Crystal	Space group	Functional	ΔE_f [eV per atom]	measured
Sr9FeO10	P2_1/m, monoclinic	r²SCAN+U	-2.9	-
Sr2CrRuO6	P-3m1, trigonal	r2SCAN	-2.4	-
AgPaSe3	R-3	r²SCAN+D4	-1.1	-
Ti3In	Fm-3m	r2SCAN	-0.1	-
CsTaB2O6	Cc	r²SCAN+rVV10	-2.8	-
GeHCl2F	P2_1/c, monoclinic	r²SCAN+D4	-1.2	-
lautite (CuAsS)	-	HSEsol	-0.3	formation enthalpy = -0.2215 eV/atom (298 K, EMF with Cu+ solid electrolyte)
LaAuSb	P6_3/mmc, hexagonal	r2SCAN	-1.1	-